Simulation summary

crystal; space group; case; functional; result; lab value
monoclinic PtPd2NiGe4; Pm; -; DFT-r2SCAN; "lattice parameter along the a axis 5.657 Å; b-axis length 3.593 Å; lattice parameter c 6.122 Å; volumetric mass density 10.10 g/cc; average distance from each atom to its closest neighbor 2.445 Å; cell angle beta (conventional cell) 90.16 degrees"; -
tetragonal BaHfPb2O6; P4mm; -; DFT-HSE06; "lattice parameter along the a axis 4.185 Å; lattice parameter c 8.475 Å; volumetric mass density 9.245 g/cc; average distance from each atom to its closest neighbor 2.203 Å"; -
monoclinic Cu2HgPbS3Se; Cm; -; DFT-r2SCAN; "lattice parameter along the a axis 8.036 Å; b-axis length 8.075 Å; lattice parameter c 6.946 Å; volumetric mass density 6.406 g/cc; average distance from each atom to its closest neighbor 2.382 Å"; -
trigonal LaScAl2O6; P-3m1; +1% uniaxial strain parallel to [11-20]; DFT-r2SCAN; "lattice parameter along the a axis 3.449 Å; lattice parameter c 11.46 Å; volumetric mass density 4.666 g/cc; average distance from each atom to its closest neighbor 1.927 Å; shortest Sc nearest-neighbour distance 2.177 Å; longest Sc bond length in the first coordination shell 2.193 Å"; -
HfNb2P; Cmcm; -; DFT-r2SCAN; "lattice parameter along the a axis 3.505 Å; b-axis length 9.891 Å; lattice parameter c 8.009 Å; volumetric mass density 9.457 g/cc; average distance from each atom to its closest neighbor 2.590 Å; shortest Hf nearest-neighbour distance 2.734 Å"; -
orthorhombic BaPbTi2O6; Amm2; -; DFT-r2SCAN; "lattice parameter along the a axis 3.934 Å; b-axis length 7.890 Å; volumetric mass density 6.896 g/cc; average distance from each atom to its closest neighbor 2.040 Å"; -
CdSnBi2; Fm-3m; at 6 GPa; DFT-r2SCAN; "lattice parameter along the a axis 7.475 Å; volumetric mass density 10.32 g/cc; average distance from each atom to its closest neighbor 3.237 Å; shortest Bi nearest-neighbour distance 3.237 Å; longest Bi bond length in the first coordination shell 3.237 Å; volume strain εV -9.023 %"; -
Zr4S2Se5Te; P3m1; -0.75% biaxial strain in the (0001) plane; r2SCAN+D3(BJ); "lattice parameter along the a axis 3.748 Å; lattice parameter c 24.79 Å; volumetric mass density 5.239 g/cc; average distance from each atom to its closest neighbor 2.658 Å; shortest Se nearest-neighbour distance 2.653 Å; longest Se bond length in the first coordination shell 2.698 Å"; -
rhombohedral LiIr2AgO6; R3; -; DFT-PBEsol; "lattice parameter along the a axis 5.290 Å; lattice parameter c 13.07 Å; volumetric mass density 9.359 g/cc; average distance from each atom to its closest neighbor 1.980 Å; shortest O nearest-neighbour distance 1.964 Å; longest O bond length in the first coordination shell 2.097 Å"; -
trigonal TaW3S7Te; P3m1; -; r2SCAN+D3(BJ); "lattice parameter along the a axis 3.249 Å; lattice parameter c 25.12 Å; volumetric mass density 7.843 g/cc; average distance from each atom to its closest neighbor 2.449 Å"; -
orthorhombic In7Pb5; Pmm2; +2.25% biaxial strain parallel to (001); DFT-r2SCAN; "lattice parameter along the a axis 3.416 Å; b-axis length 10.71 Å; lattice parameter c 9.467 Å; volumetric mass density 8.818 g/cc; average distance from each atom to its closest neighbor 3.366 Å; shortest In nearest-neighbour distance 3.307 Å"; -
C9H8BrNO2; P-1; at 6 GPa; HSE06+D3; "lattice parameter along the a axis 6.469 Å; b-axis length 6.222 Å; lattice parameter c 9.279 Å; volumetric mass density 2.298 g/cc; average distance from each atom to its closest neighbor 1.179 Å; shortest H nearest-neighbour distance 1.073 Å"; C9H8BrNO2 (P-1): a = 6.979, b = 7.412, c = 9.766 Å (single crystal, 296 K, single-crystal X-ray diffraction, on the paper's own axes)
KHgF3; Pm-3m; -; DFT-r2SCAN; "lattice parameter along the a axis 4.518 Å; volumetric mass density 5.341 g/cc; average distance from each atom to its closest neighbor 2.446 Å"; -
orthorhombic BaYAgSe3; Cmcm; +2% biaxial strain parallel to (001); DFT-r2SCAN; "lattice parameter along the a axis 4.359 Å; b-axis length 14.50 Å; lattice parameter c 10.63 Å; volumetric mass density 5.644 g/cc; average distance from each atom to its closest neighbor 2.786 Å; shortest Ag nearest-neighbour distance 2.619 Å"; BaYAgSe3 (Cmcm): a = 4.239, b = 14.03, c = 10.636 Å (diffraction, on the paper's own axes)
triclinic MnFeCo3Ni2Pd; P-1; -; DFT-r2SCAN; "lattice parameter along the a axis 5.087 Å; b-axis length 5.093 Å; lattice parameter c 5.093 Å; volumetric mass density 8.918 g/cc; average distance from each atom to its closest neighbor 2.544 Å"; -
Ni3AlZn2Ga; C2/m; -; DFT-r2SCAN; "lattice parameter along the a axis 5.649 Å; b-axis length 7.993 Å; lattice parameter c 4.912 Å; volumetric mass density 7.363 g/cc; average distance from each atom to its closest neighbor 2.447 Å; cell angle beta (conventional cell) 124.9 degrees"; -